At the PBE level, Ba2TiSnO6 (space group Pmm2, #25) (+0.8% uniaxial strain parallel to [001]) (remark: doubtful) shows a harmonic average of the effective mass of holes over crystal directions of 1.176 m₀.
At the PW91 level, Cu3Au-type AuAg3 shows a heat of formation of 0.0 eV/atom.
In the lab, KLaTe2 (R-3m) shows a volume of 38.36 Å³/atom (diffraction). At the MACE-MPA-0+D3(BJ) (machine-learned potential) level, KLaTe2 (space group R-3m, #166) shows a V/N of 38 A^3/atom.
At the r2SCAN level, Li8TiO6 (space group P6_3cm, #185) shows a theoretical min. direct gap of 4.706 eV.
According to PET-MAD-S 1.6 (machine-learned potential), PbSnO3 (space group Amm2, #38) ((010) in-plane biaxial strain of +2.25%) has a lowest zone-center optical phonon frequency (negative if imaginary) of -69.63 cm⁻¹.
According to PBEsol, ordered KTa0.5Nb0.5O3 (space group P4/mmm, #123) has a heat of formation of -2.7 eV/atom.
According to rev-vdW-DF2, GeC11 (space group P-6m2) has a V/N of 10 A^3/atom.
According to PBE, TiSiO4 (space group Pmc21) (remark: doubtful) has a theoretical electronic band gap of 3.6 eV.
According to r2SCAN, InZnAs (space group F-43m, #216) has a DOS within ~0.2 eV of E_F of 0.305 states/eV per atom and an average electron speed at the Fermi level of 8.630 10⁵ m/s.
At the MACE-MPA-0 (machine-learned potential) level, Sn2BiTaO6 (space group R-3, #148) shows a lowest zone-center optical phonon frequency (negative if imaginary) of -94.67 cm⁻¹.
At the r2SCAN level, SnTa3CGe3 (space group Cm, #8) shows an average first-shell bond length around the Ta site of 2.233 Å.
At the PET-OMat-S+D3(BJ) (machine-learned potential) level, CdZn2S3 (space group Imm2) (-0.5% biaxial strain in the (100) plane) shows a strain energy per atom of 0.433 meV/atom and an avg. in-plane stress (+ = tension) of -0.640 GPa.
Experiment gives Pd3Sn (Pm-3m) a volume of 15.61 Å³/atom (diffraction). At the PET-OMAD-S (machine-learned potential) level, Pd3Sn (space group P-6m2, #187) shows a V/N of 17 A^3/atom.
At the PET-MAD-S 1.6 (machine-learned potential) level, AgInSn (space group F-43m, #216) (remark: without LO-TO splitting) shows a top zone-centre optical mode of 131 cm⁻¹.
At the PBEsol level, Cu2AlGaO4 (space group Imm2) (+1% biaxial strain in the (001) plane) shows a strain energy per atom of 2.596 meV/atom and an avg. in-plane stress (+ = tension) of 4.201 GPa.
At the PBE level, LiScTa (space group P6_3/mmc, #194) shows a V/N of 19 A^3/atom.
At the PET-OMAD-S (machine-learned potential) level, CaSc2Ge2 (space group P4mm, #99) shows a second-order elastic constant C44 of 2.30 GPa.
According to SevenNet-0 (machine-learned potential), NbWV2O8 (space group Cmm2, #35) ((100) in-plane biaxial strain of +2.4%) (remark: doubtful: it relaxed to a cell whose proportions differ from the given one's by over 8%) has a strain energy per atom of 16.62 meV/atom and an avg. in-plane stress (+ = tension) of 9.212 GPa.
Experiment gives KI (Fm-3m) a density of 3.12 g/cm³ (293 to 298 K). At the r2SCAN level, KI (space group Cmcm, #63) shows a crystallographic density D_x of 3.276 g/cc, an average nearest-neighbor distance ⟨d_NN⟩ of 3.520 Å, a lattice constant a of 4.524 Å, a cell length b of 13.45 Å, a unit-cell edge length c of 5.532 Å and an average distance from the K site to its 7 nearest neighbors of 3.666 Å.
At the optB86b-vdW level, ReAsF (space group P-6m2, #187) (at 1 GPa) shows a DOS within ~0.2 eV of E_F of 0.705 states/eV per atom.
According to PBEsol, ordered HgS0.5Se0.5 (space group P3m1, #156) has a V/N of 27 A^3/atom.
At the MACE-MPA-0 (machine-learned potential) level, Ga5BN3P3 (space group Cm, #8) shows a heat of formation of -0.2 eV/atom.
According to PBEsol, perovskite RbMnF3 has a max. atomic spin moment m_s of 4.479 μB.
At the SevenNet-l3i5 (machine-learned potential) level, HfV2C3 (space group C2/m, #12) shows a heat of formation of -0.6 eV/atom.